DFT results

## ZrHfGe2S8 (#3)
MACE-MPA-0 (machine-learned potential) results
formation energy from the elements: -0.8 eV per atom

## Nb3Rh (Pm-3n), +1.6% biaxial strain in the (001) plane
PET-OMAD-S (machine-learned potential) results
atomic volume: 17 Å^3/atom
measured: unstrained Nb3Rh (Pm-3n): volume = 16.73 Å³/atom (diffraction)

## WV (#221)
PBEsol results
electronic density of states near the Fermi level (within about 0.2 eV): 0.793 states/eV per atom
⟨vF⟩: 5.768 10⁵ m/s

## CaCl2 (calcium dichloride), nanosheet
HSE06 results
computed direct gap Eg,dir: 7.528 eV

## Nb6As5P (#5)
PBEsol results
atomic volume: 17 Å^3/atom

## RhCo (P-3m1), -0.5% uniaxial strain along [11-20]
SevenNet-0 (machine-learned potential) results
atomic volume: 13 Å^3/atom

## BiAgPCl (#31)
PW91 results
atomic volume: 25 Å^3/atom

## Cd4SSe2Te (P3m1)
PET-OMAD-S (machine-learned potential) results
G_Hill: 15.01 GPa
E_Hill: 40.87 GPa
elastic stiffness c11: 69.42 GPa
elastic stiffness c12: 42.04 GPa
elastic stiffness c13: 34.37 GPa
elastic stiffness c33: 83.39 GPa

## Ga4SeS3 (P3m1), +0.8% biaxial strain in the (0001) plane
PBE+D3(BJ) results
hole effective mass mh* harmonically averaged over directions: 0.329 m₀
strain energy: 0.937 meV atom⁻¹
mean in-plane stress (negative in compression): 0.980 GPa

## Rh5B4 (P63/mmc)
PBEsol results
atomic volume: 11 Å^3/atom
measured: volume = 10.72 Å³/atom (diffraction)

## ScSb3Se2Te4, nanosheet
HSE06 results
computed energy gap: 1.2 eV

## InPd2Sr2 (#15)
LDA results
electronic density of states near the Fermi level (within about 0.2 eV): 0.436 states/eV per atom

## dolomite-type CdMgC2O6, sheared by +5.4% between the [1-100] and [0001] axes
PBE results
remark: doubtful
hole effective mass mh* harmonically averaged over directions: 2.884 m₀

## 21R-carborundum, biaxial ε∥ = +0.5%, (11-20) plane
PET-OMAD-S+D3(BJ) (machine-learned potential) results
atomic volume: 10 Å^3/atom
measured: unstrained SiC (P3m1): volume = 10.33 Å³/atom (diffraction)

## spinel Ni2MnO4
PBE results
remark: not the ground state; doubtful: the cells may be in different spin or electronic states, so their differences needn't come from the stated change
electronic density of states near the Fermi level (within about 0.4 eV): 0.580 states/eV per atom

## WMoS2Te2, sheet, +4.8% biaxial strain in its plane
GLLB-SC results
hole effective mass mh* harmonically averaged over directions: 2.042 m₀

## Zr2CaBaO6 (#38)
SevenNet-l3i5 (machine-learned potential) results
atomic volume: 15 Å^3/atom

## α-elemental tantalum
PBE results
electronic density of states near the Fermi level (within about 0.2 eV): 1.305 states/eV per atom
⟨vF⟩: 6.113 10⁵ m/s

## AlBN2 (#26), +3% axial strain in the [100] direction
LDA results
strain energy: 10.00 meV atom⁻¹
uniaxial normal stress (compression negative): 13.24 GPa

## lanthanum dititanate pyrochlore, biaxial ε∥ = -1%, (001) plane
PBEsol results
remark: without LO-TO splitting
highest Γ-point phonon frequency: 725 1/cm

## Sc4O3S3 (#10)
SevenNet-l3i5 (machine-learned potential) results
min. optical phonon freq. at Γ (imag. as negative): -177.1 1/cm

## Al3Ga4InSb8 (#160), biaxial ε∥ = +2.4%, (10-10) plane
PBEsol results
atomic volume: 31 Å^3/atom

## SrTiSi2 (Pmc21), at 2 GPa
PW91 results
electronic density of states near the Fermi level (within about 0.2 eV): 0.831 states/eV per atom

## LiH2AlCO5 (#74)
PBE+D3(BJ) results
computed energy gap: 5.1 eV

## NiCo3Ru (#160)
r2SCAN results
formation energy from the elements: 0.1 eV per atom

## AuAgSe (#194)
PBEsol results
remark: without LO-TO splitting
highest Γ-point phonon frequency: 94 1/cm

## cinnabar-type cadmium(II) telluride (#152), biaxial ε∥ = +0.75%, (0001) plane
PBE results
atomic volume: 32 Å^3/atom
measured: unstrained CdTe (F-43m): volume = 34.01 Å³/atom (diffraction)

## vacancy-ordered double perovskite cesium hexachloroplatinate(IV)
PBEsol results
atomic volume: 29 Å^3/atom
measured: volume = 29.35 Å³/atom (diffraction)

## Cu6SbSn (#123)
PBE results
crystal density: 8.699 g/cm3
mean nearest-neighbor separation: 2.748 Å
a-axis length: 3.891 Å
unit cell dimension c: 7.841 Å
mean bond length between the Sb site and its 12 nearest neighbours: 2.768 Å

## W7Mo (P-4m2)
GFN1-xTB (tight binding) results
atomic volume: 18 Å^3/atom

## NbTaAl2O8 (#8), biaxial ε∥ = -0.75%, (001) plane
HSE06@PBE results
computed energy gap: 5.6 eV

## Nb2CN (P3m1), +1.5% biaxial strain in the (0001) plane
PBEsol results
remark: doubtful
⟨vF⟩: 3.750 10⁵ m/s
strain energy: -0.043 meV atom⁻¹